RaCr2Bi2 [I4/mmm] (at 2 GPa) was studied in PBEsol, where its N(E) within ~0.2 eV of EF equals 0.600 states/eV per atom and its largest local magnetic moment (spin contribution) equals 3.399 μB.
Within rev-vdW-DF2, the magnesium gold fluoride MgAu2F12 [P-4m2, tetragonal] (at a pressure of 1 GPa) is found to have a calculated band gap Eg of 1.23 eV.
In experiments on CrO2 (P42/mnm), the bulk modulus is 235 GPa (powder, high-pressure X-ray diffraction). Within r2SCAN+D3(BJ), CrO2 [R3m] is found to have a B0 of 106 GPa.
Ta8Co2AlGa [P422] (-1% biaxial strain in the (001) plane) was studied in mBEEF, where its N(E) within ~0.4 eV of EF equals 0.787 states/eV per atom.
Within PBEsol, SrBi2TiO6 [R3] (at 6 GPa) is found to have a calculated band gap Eg of 2.71 eV.
Within LDA, rock-salt tin telluride [Fm-3m, cubic] (+1% strain applied along the [111] axis) is found to have a ΔE vs. the undeformed cell of 0.396 meV per atom and a longitudinal stress in uniaxial tension (+) or compression (−) of 0.344 GPa.
BaZnSn3 [I4mm] was studied in r2SCAN, where its heat of formation equals -0.40 eV per atom.
Pd5Cu3 [I4mm] was studied in PET-MAD-S 1.6 (machine-learned potential), where its second-order elastic constant C44 equals 81.25 GPa, its isotropic Poisson ratio (VRH) equals 0.343, its longitudinal wave velocity of the polycrystalline aggregate equals 4.611 km/s, its transverse elastic wave velocity in the polycrystal equals 2.257 km/s and its θD from the mean sound velocity equals 315.3 K.
Within HSE06, the Y-Mn-Ga compound YMn2Ga2 [I4/mmm, tetragonal] (remark: not the ground state) is found to have a calculated band gap Eg of 0.00 eV.
Experiment gives Mn2Ga2S5 (P-3m1) a band gap of 1.58 eV (powder, diffuse reflectance). Mn2Ga2S5 [P-3m1] (spins alternating (11-20) planes) was studied in HSE06, where its calculated band gap Eg equals 1.26 eV.
Within HSE06, ZrTiPd2Si2 [R3m] (+0.8% biaxial strain in the (11-20) plane) is found to have a calculated Eg^dir of 1.671 eV, a median optical transition energy of 3.495 eV, a ΔE vs. the undeformed cell of 1.718 meV per atom and a mean in-plane stress σ∥ (positive = tensile) of 2.147 GPa.
the Zr-Mn-Cu compound Zr2MnCu [Immm, orthorhombic] ((001)-plane biaxial strain: +3%) was studied in SG4, where its cell volume per atom equals 16.7 Å³ per atom.